Simulation summary

CoPd3 [Pmmn] / SevenNet-l3i5 (machine-learned potential) / V/N: 14.6 Å^3/atom
RaMoF6 [R-3m, no. 166] / r2SCANh / magnetic moment: 0.25 μB per atom
C8H9FN2O3 [P-1, no. 2] / rVV10 / V/N: 8.9 Å^3/atom
C10H14MgN4O8 [P-1, no. 2], (001) in-plane biaxial strain of +1.5% / CAM-B3LYP / calculated direct band gap: 8.096 eV
NiF3 [R-3, no. 148] / HSE06 / magnetic moment: 0.25 μB per atom
Ba2Ni2Al [Immm] / MACE-MPA-0 (machine-learned potential) (remark: without LO-TO splitting) / maximum zone-center phonon frequency (no LO-TO splitting): 308 cm^-1
hexagonal ZnIn2S4 [P63mc, no. 186] / HSE06@PBE / calculated direct band gap: 1.239 eV; vs measured: band gap 2.5 eV (hexagonal, powder, 300 K, UV-Vis diffuse reflectance)
Sr2SnO4 [P42/ncm], +3.6% biaxial strain in the (001) plane / PBEsol / conduction-band effective mass: 0.40 mₑ